EAM (force field) gives Ag3Ni (Pm-3m, no. 221) a bulk elastic modulus of 118 GPa.
MACE-MPA-0 (machine-learned potential) gives ordered In0.5Al0.5GaSe3 (Cm, no. 8) a min. optical phonon freq. at Γ (imag. as negative) of 47.12 cm⁻¹.
rVV10 gives WSnS4 (P3m1) (on the lattice of WSnSe4) an electronic DOS in a window of about ±0.2 eV centered on the Fermi energy of 0.362 states/eV per atom.
GGA-PBEsol predicts that Li4Fe4As3Bi (P4mm, no. 99) (-0.8% uniaxial strain along [001]) has an electronic DOS in a window of about ±0.4 eV centered on the Fermi energy of 0.664 states/eV per atom, a spin polarisation near the Fermi level of -28.34 % and a maximum site-projected spin moment of 0.384 μB.
GGA-PBE gives ordered CdSe0.5Te0.5 (R-3m, no. 166) an electronic DOS in a window of about ±0.2 eV centered on the Fermi energy of 0.313 states/eV per atom and a mean carrier speed at the Fermi energy of 4.506 10⁵ m/s.
r2SCAN meta-GGA gives ordered InAl0.5Ga0.5O3 (Cm, no. 8) (-3% biaxial strain in the (100) plane) a theoretical minimum vertical band gap of 3.000 eV.
rev-vdW-DF2 predicts that GaPN2 (P-62m, no. 189) has a volume of 12.1 Å3/atom.
rev-vdW-DF2 gives tin(II) telluride (Cmcm, no. 63) (-1% uniaxial strain along [100]) a longest Te bond length in the first coordination shell of 3.203 angstrom and a mean transverse normal strain of 0.374 %.
MACE-MPA-0 (machine-learned potential) predicts that ordered Mg0.75Cd0.25O (C2/m, no. 12) has a bulk elastic modulus of 138 GPa.
rVV10 gives L12 Cu3Ag (Pm-3m, no. 221) (+2% biaxial strain in the (001) plane, other dimensions held) an electronic DOS in a window of about ±0.2 eV centered on the Fermi energy of 0.288 states/eV per atom.
GW (G0W0 from PBE) predicts that 1T-HfS2 (P-3m1) has a theoretical E_gap of 1.79 eV. Experimentally, it has a band gap of 1.96 eV.
PET-OMat-S (machine-learned potential) predicts that ZnHgSSe (R3m) has a bulk elastic modulus of 52 GPa.
r2SCAN meta-GGA gives PbGe (R-3m, no. 166) an electronic DOS in a window of about ±0.2 eV centered on the Fermi energy of 0.428 states/eV per atom.
r2SCAN meta-GGA gives half-Heusler MnPtSn (F-43m, no. 216) an electronic DOS in a window of about ±0.2 eV centered on the Fermi energy of 0.550 states/eV per atom, a mean carrier speed at the Fermi energy of 6.767 10⁵ m/s, a spin polarisation near the Fermi level of -22.76 % and a maximum site-projected spin moment of 4.079 μB. Measurements on it find an ordered moment of 3.52 μB (cubic half-Heusler, for Mn, 2 K, powder neutron diffraction).
GGA-PBEsol predicts that Ta3VO10 (Pm, no. 6) (+0.75% biaxial strain in the (100) plane) (remark: without LO-TO splitting) has a highest Γ-point phonon frequency of 962 cm⁻¹.
GGA-PBE predicts that ordered Sn0.5Ge0.5Se0.5Te0.5 (Pmm2, no. 25) has a volume of 29.4 Å3/atom.